Computed values

Calculations on Mg2N4SiSn in I-4, no. 82 (under biaxial strain of +0.75% in the (100) plane) with PBE yield an E(ε) − E(0) of 0.870 meV per atom and an average in-plane stress (σxx + σyy)/2 (tensile > 0) of 1.560 GPa. With r2SCAN, we obtain for Hf3N2Zr in Amm2, no. 38 an a-axis lattice constant of 3.255 Å, a lattice constant b of 7.510 Å, a cell parameter along the c axis of 7.596 Å, a crystallographic density Dx of 11.71 g/cm³, an avg. NN distance rNN of 2.229 Å and a minimum first-shell coordination distance d_min of Zr of 2.266 Å. With AM05, we obtain for MoN2V in P6_3/mmc, no. 194 (lattice fixed to that of CrMoN2) a density of states within about 0.2 eV of the Fermi energy of 0.281 states/eV per atom. With PBEsol, we obtain for KLiTe in P4/nmm, no. 129 (under biaxial strain of +1% in the (001) plane) a lowest optical-branch frequency at the BZ center (negative for an imaginary mode) of 68.44 cm^-1. With PBE, we obtain for Z phase (CrNNb) (-1.5% (001) biaxial strain, out-of-plane dimension fixed) an avg. NN distance rNN of 2.064 Å, a minimum first-shell coordination distance d_min of N of 2.034 Å and a distance from nitrogen to the furthest atom in its first coordination sphere of 2.320 Å. With PBE, we obtain for Ni3Si in Pm-3m (+3.6% biaxial strain in the (111) plane) a lowest optical-branch frequency at the BZ center (negative for an imaginary mode) of 146.7 cm^-1. With LDA, we obtain for BGaSb2 in P3m1, no. 156 a density of states within about 0.2 eV of the Fermi energy of 0.100 states/eV per atom, a shear modulus (VRH average) of 44.73 GPa, a Young's modulus E in the Hill approximation of 111.7 GPa, an elastic stiffness constant C11 of 130.1 GPa, an elastic stiffness constant C12 of 44.15 GPa and an elastic stiffness constant C13 of 35.15 GPa. Calculations on S2Se6TaW3 in Pm, no. 6 (-0.75% [001] uniaxial strain) with GFN1-xTB (tight binding) yield a density of states within about 0.4 eV of the Fermi energy of 0.271 states/eV per atom, an E(ε) − E(0) of 0.259 meV per atom and a σ (uniaxial, tension positive) of -0.683 GPa. Calculations on C3Si in P-4m2, no. 115 (under biaxial strain of +1.5% in the (001) plane) with Tersoff (force field) yield a volume per atom of 9.0 A^3/atom. Calculations on Cu2O in Pn-3m with SevenNet-0 (machine-learned potential) yield an elastic stiffness constant C11 of 107.9 GPa, an elastic stiffness constant C12 of 105.8 GPa and an elastic stiffness constant C44 of -8.14 GPa. Measurements on it find a C11 of 121 GPa (cuprite, simple cubic, quoted earlier experiment), a C12 of 105 GPa (cuprite, simple cubic, quoted earlier experiment) and a C44 of 10.9 GPa (cubic). With PBEsol, we obtain for AgAuMg6 in P4/mmm, no. 123 (lattice fixed to that of Mg6AuCu) an avg. NN distance rNN of 2.944 Å and an average distance from the Ag site to its 12 nearest neighbors of 2.989 Å. With PBE, we obtain for GeTa2C2Sn in P3m1 a volume per atom of 17.4 A^3/atom. With MACE-MPA-0 (machine-learned potential), we obtain for FeSi4V3 in R3, no. 146 (remark: without LO-TO splitting) a top zone-centre optical mode of 423 cm^-1. With LDA, we obtain for body-centered cubic Mo (+2.4% [111] uniaxial strain) a density of states within about 0.2 eV of the Fermi energy of 0.624 states/eV per atom, an average electron speed at the Fermi level of 8.198 10⁵ m/s, an E(ε) − E(0) of 6.740 meV per atom and a σ (uniaxial, tension positive) of 5.903 GPa. Calculations on Al3InP4 in P-43m, no. 215 (-1% [001] uniaxial strain) with PBEsol yield a lowest optical-branch frequency at the BZ center (negative for an imaginary mode) of 90.64 cm^-1. Calculations on BaSrHf2O6 in P4/nbm with LDA yield a me* of 0.54 m0. With PBE, we obtain for HfO8TiZr2 in Pm, no. 6 (under biaxial strain of +1.5% in the (001) plane) a computed energy band gap of 3.17 eV. Calculations on GeHf2O8Sn in Cmm2, no. 35 with PBEsol yield an a-axis lattice constant of 6.648 Å, a lattice constant b of 6.661 Å, a cell parameter along the c axis of 6.274 Å, a crystallographic density Dx of 8.085 g/cm³ and an avg. NN distance rNN of 1.978 Å. Calculations on NiS in Cmc21 with PET-OMat-S (machine-learned potential) yield a volume per atom of 15.8 A^3/atom. In experiments on NiS (R3m), the volume is 14.02 Å³/atom (diffraction). With revTPSS, we obtain for FeNi3 in Cmmm, no. 65 (remark: doubtful: it includes the strain energy of another functional's geometry) an E_form of -0.04 eV per atom. With PBEsol, we obtain for NiAs-type MoN in P6_3/mmc, no. 194 (+1.2% [0001] uniaxial strain) a computed energy band gap of 0.00 eV. Experimentally, unstrained MoN (hexagonal, ordered, P63mc) has a band gap of 0 eV (a metal, no gap). Calculations on MoVC in P3m1 with PBE yield a volume per atom of 11.8 A^3/atom. Calculations on InSe in R3m with LDA yield an E_form of -0.48 eV per atom. Experimentally, InSe (R3m) has a formation enthalpy of -118 kJ/mol (rhombohedral, 298 K). Calculations on WNi2Al in Fm-3m with MACE-MPA-0 (machine-learned potential) yield a volume per atom of 12.9 A^3/atom. With PET-MAD-S 1.6 (machine-learned potential), we obtain for Cu3Au-type InPt3 a volume per atom of 16.2 A^3/atom. In experiments on it, the volume is 15.86 Å³/atom (diffraction). With revPBE, we obtain for Hf2MoTi in Fm-3m, no. 225 (remark: doubtful) a volume per atom of 19.3 A^3/atom. With PBE, we obtain for CoGe3SnZr2 in Cmcm, no. 63 an E_form of -0.42 eV per atom. With r2SCAN, we obtain for TiSiC2 in P-6m2 a density of states within about 0.2 eV of the Fermi energy of 0.091 states/eV per atom. With optB88-vdW, we obtain for BaO6SrZr2 in Amm2, no. 38 a me* of 0.59 m0. Calculations on Mg2ZnO3 in C2/m with PBE yield an energy per atom referenced to the Immm atomic arrangement of 0.940 meV per atom. With PBEsol, we obtain for cubic CaO6Sr2W an a-axis lattice constant of 8.219 Å, a crystallographic density Dx of 5.924 g/cm³, an avg. NN distance rNN of 2.138 Å, a minimum first-shell coordination distance d_min of Sr of 2.910 Å and a distance from strontium to the furthest atom in its first coordination sphere of 2.910 Å. With PBEsol, we obtain for AgI3Na2 in P-3m1, no. 164 (under biaxial strain of +0.8% in the (0001) plane) a strain along the (0001) plane normal of -0.853 %.